Within mBJ, hexagonal yttrium monoaluminate (P63/mmc) is found to have a calculated minimum vertical band gap of 5.841 eV.
half-Heusler lithium zinc phosphide was studied in TASK, where its calculated minimum vertical band gap equals 3.110 eV.
h-boron nitride was studied in GW (G0W0@PBE), where its calculated minimum vertical band gap equals 5.146 eV. As measured, BN (hexagonal (h-BN), P63/mmc) has a smallest direct gap of 6.45 eV (film, doped, 300 K, photocurrent excitation spectroscopy).
hexagonal trisodium antimonide (ε = +3% along [1-100], all other strain components zero) was studied in r2SCAN, where its calculated minimum vertical band gap equals 0.901 eV. When Na3Sb (hexagonal, Na3As type, P63/mmc) is measured, the band gap is 1.1 eV (n-type).
GaAlBAs3 (P3m1) was studied in GW (G0W0@PBE), where its calculated minimum vertical band gap equals 0.730 eV.
Within PBE+D3(BJ), InGaAl2O6 (Cm) (under biaxial strain of -0.75% in the (010) plane) is found to have a calculated minimum vertical band gap of 2.941 eV.
CaC2-type barium dioxide (under biaxial strain of +1.6% in the (100) plane) was studied in PBE0@PBE, where its calculated minimum vertical band gap equals 4.675 eV.
Within r²SCAN+D3(BJ), cadmium diiodide (CdI2) (P42/nmc) (cell parameters taken from HgI2) is found to have a calculated minimum vertical band gap of 2.602 eV. As measured, CdI2 (P63mc) has a smallest direct gap of 3.8 eV (at an unstated temperature, by optical reflectivity, on a single crystal).